Computed values

| Compound | Space group | System | Functional | Remark | net magnetization [μ_B/atom] | experiment |
|---|---|---|---|---|---|---|
| VCl3 (vanadium(III) chloride) | - | 2D slab, +4.5% biaxial strain in its plane | PBE | - | 0.5 | - |
| iron aluminum oxide Fe3AlO6 | #146 | - | PBE | - | 0.5 | - |
| lanthanum ruthenium iron silicide La2Ru3Fe3Si4 | #10 | - | r2SCAN+rVV10 | - | 0.4 | - |
| SrBiFeMnO6 | #146 | -1.5% uniaxial strain along [0001] | PBE | - | 0.8 | - |
| spinel Sc2MnS4 | - | +1.6% uniaxial strain along [001] | PW91 | - | 0.7 | - |
| MnCdTe2 | R3m | at 2 GPa | WC | not the ground state | 1.2 | - |
| cesium copper cobalt oxide Cs3CuCoO4 | #63 | - | PBE+U | - | 0.3 | - |
| barium chromium vanadium oxide Ba2CrV2O9 | #4 | - | PBE+U | - | 0.1 | - |
| vanadium manganese aluminum boride VMnAl2B2 | #38 | +2% biaxial strain in the (001) plane | LDA | - | 0.2 | - |
| manganese chromium iron oxide MnCrFeO4 | #74 | - | PBE+U | - | 0.4 | MnCrFeO4 (spinel, Fd-3m): saturation moment per atom = 0.0357 μB |
| ZnCr2Se4 | Fd-3m | - | PBE | - | 0.9 | saturation moment per atom = 0.8571 μB (spinel, 2 K, magnetisation) |
| strontium gold chromium oxide Sr2AuCrO4 | #123 | - | r²SCAN | not the ground state | 0.5 | - |
| iron bismuth phosphide Fe4BiP | #99 | - | PW91 | - | 0.0 | - |
| ruthenium niobium oxide RuNbO4 | #65 | - | r²SCAN | - | 0.2 | - |
| Mn-Ni-Al compound MnNiAl | #194 | - | WC | - | 1.1 | - |
| bismuth vanadium sulfide BiVS4 | #187 | - | LDA | - | 0.0 | - |
| AuCo4In3 | P-6m2 | at 5 GPa | PBE | - | 0.8 | - |
| NdGeSi | Imma | -4.5% biaxial strain in the (001) plane | PBE | - | 1.1 | - |
| Rb3CrF6 | Fm-3m | - | r²SCAN | - | 0.3 | - |
| TiPtSe2Te2 | P-3m1 | at 4 GPa | r2SCAN+rVV10 | - | 0.1 | - |
| chromium manganese telluride CrMnTe2 | #164 | - | PBE | - | 1.8 | - |
| CaMn2Sb2 | P-3m1 | -0.8% biaxial strain in the (0001) plane | PBEsol | - | 0.0 | - |
| palladium tantalum vanadium sulfide PdTaVS6 | - | 2D slab | WC | - | 0.2 | - |
| Ir-Rh-Co compound IrRhCo2 | #166 | +2.25% shear strain between [0001] and [1-100] | revTPSS | - | 1.0 | - |
| Na2FeO4 (sodium ferrate) | #63 | spins ferromagnetic | HSE06 | - | 0.3 | - |
| strontium iron oxide SrFeO2 | #123 | spins alternating (110) planes | WC | - | 0.0 | - |
| Sr2GaMnO5F | #47 | +1.5% shear strain between [100] and [001] | r²SCAN | not the ground state | 0.3 | - |
| vanadium tin selenide VSnSe4 | - | 2D slab, +1.5% biaxial strain in its plane | PBE | - | 0.1 | - |
| Mn-Fe-Co-Ni compound MnFe2CoNi8 | #99 | - | WC | - | 1.3 | - |
| WMn | Cmmm | - | LAK | - | 1.1 | - |
| VOCl (vanadium(III) oxychloride) | - | 2D slab, +2% biaxial strain in its plane | WC | - | 0.7 | - |
| 2H-barium manganite | #194 | spins ferromagnetic | AM05 | - | 0.6 | - |